Simulation summary

formula	symmetry	system	functional	remark	V/N [Å³ per atom]	observed
Tl3VSe4	I-43m	-4.5% biaxial strain in the (001) plane	PBEsol	-	26.4	-
monoclinic Si3C2Ge	Cm	-	PET-MAD-S 1.6 (machine-learned potential)	-	13.2	-
rhombohedral Al2PAs	R3m	+0.5% (0001) biaxial strain	r2SCAN	-	21.9	-
cubic SnGe	F-43m	external pressure of 4 GPa	GFN1-xTB (tight binding)	-	26.8	-
rhombohedral Pd3Bi2Te2	R-3m	-	PBEsol	-	22.2	-
tetragonal RuFe2Pd	P4/mmm	external pressure of 6 GPa	PBEsol	doubtful	12.6	-
rhombohedral Bi2Te3	R-3m	+1% (0001) biaxial strain	PBE+D3	-	35.2	unstrained Bi2Te3 (R-3m): volume = 33.95 Å³/atom (diffraction)
A15 Nb3Ga	Pm-3n	-	SevenNet-0 (machine-learned potential)	-	17.5	volume = 17.21 Å³/atom (diffraction)
orthorhombic TaNbO5	Pmn2_1	-1.5% (001) biaxial strain	LDA	-	13.4	-
rhombohedral SrTi2HfO6	R32	-	SevenNet-l3i5 (machine-learned potential)	-	11.8	-
orthorhombic Sn3SiGe4	Amm2	uniaxial [001] strain of +0.8%	PBE	-	28.1	-
zinc-blende GaN	F-43m	+2% biaxial strain in the (001) plane	r2SCAN	-	11.6	unstrained GaN (P63mc): volume = 11.52 Å³/atom (diffraction)
trigonal Al6N3AsP2	P31m	-	LDA	-	15.0	-
monoclinic Sn2PbSi5	Cm	-	MACE-MPA-0 (machine-learned potential)	-	26.1	-
tetragonal Pt6AgIn	P4/mmm	+1% (110) biaxial strain	MACE-MPA-0 (machine-learned potential)	-	16.4	-
trigonal LaAlSc2O6	P3m1	-	SevenNet-l3i5 (machine-learned potential)	-	11.9	-
monoclinic Bi2ScFeO6	Cm	-	MACE-MPA-0 (machine-learned potential)	-	14.6	-
tetragonal YHF2	P4/mmm	-	PBEsol	-	19.8	-
MnCoNi6	P4/mmm	+2% uniaxial strain along [001]	PBEsol	-	10.7	-
MgZnSe2	P4/mmm	-	WC	-	19.3	-
hexagonal Pd6GeSi2	P-6	uniaxial [0001] strain of -1%	MACE-MPA-0 (machine-learned potential)	-	14.8	-
fergusonite YNbO4	C2/c	uniaxial [001] strain of +1.5%	SevenNet-0 (machine-learned potential)	-	12.9	unstrained YNbO4 (C2/c): volume = 12.22 Å³/atom (diffraction)
orthorhombic Ba3HfTi2O9	Pmm2	-	PBE	-	13.8	-
Ba3ZrTi2O9	P4mm	at 15 GPa	MACE-MPA-0 (machine-learned potential)	-	12.9	-